DFT results

formula  space group  system  theory  volume [Å³ per atom]  measured
LaTeCl  P4/nmm, #129  -3.6% uniaxial strain along [110]  r2SCAN meta-GGA  28.2  -
alpha-Sn  -  -  MACE-MPA-0 (machine-learned potential)  35.8  volume 34.19 Å³/atom (diffraction)
3C-AlN  -  +2% biaxial strain in the (111) plane  PW91  11.0  unstrained AlN (P63mc): volume 10.43 Å³/atom (diffraction)
ordered Hf0.25Ti0.75N  C2/m, #12  -  r2SCAN meta-GGA  10.1  -
CsKPdF6  F-43m, #216  -  PET-OMAD-S+D3(BJ) (machine-learned potential)  17.2  -
TiV3O8  P2/m, #10  at 15 GPa  PET-OMat-S (machine-learned potential)  9.8  -
ordered Sn0.125Ge0.625Si0.25  R3m, #160  -0.75% biaxial strain in the (0001) plane  GFN1-xTB (tight binding)  24.4  -
YAl3O6  C2/m, #12  -  MACE-MPA-0 (machine-learned potential)  11.7  -
CdTiNSb  P3m1, #156  -  PET-OMat-S (machine-learned potential)  22.9  -
K2Te  Pnma  -  MACE-MPA-0 (machine-learned potential)  41.2  K2Te (Fm-3m): volume 45.15 Å³/atom (diffraction)
Cs2S  P6_3/mmc, #194  -  DFT (PBEsol)  36.0  Cs2S (Pnma): volume 39.93 Å³/atom (diffraction)
Zn2Cd3Sn3O8  P4mm, #99  -  vdW-DF-cx  15.3  -
rock-salt HfC  -  -  DFT (PBE)  12.5  -
PtPdNi2  Cm, #8  spins alternating (100) planes  DFT-LDA  12.3  -
β-MoSi2  P6222  -  DFT (PBEsol)  13.3  MoSi2 (I4/mmm): volume 13.42 Å³/atom (diffraction)
LaSb5O12  R-3m  +2.4% biaxial strain in the (0001) plane  revPBE  16.0  unstrained LaSb5O12 (R-3m): volume 13.96 Å³/atom (293 K, diffraction)
epsilon-CoSi  -  -  DFT-LDA  10.3  -
α-Si3N4  P31c  -1.5% uniaxial strain along [0001]  DFT (PBEsol)  10.4  unstrained Si3N4 (P31c): volume 10.49 Å³/atom (diffraction)
Ta2WMoC4  Amm2  +3% biaxial strain in the (010) plane  DFT (PBEsol)  11.3  -
Be15Nb6Mn8  Fm-3m, #225  -  DFT (PBE)  11.1  -
HfNbO4  P-4m2, #115  -  PET-OMat-S (machine-learned potential)  11.1  -
GeTi3O8  R3m  -  DFT (PBEsol)  23.4  -
Cu2AuAl  Fm-3m, #225  -  DFT (PBE)  14.2  -
ordered GaTe0.5Se0.5  R3m, #160  -  r2SCAN+D3(BJ)  27.4  -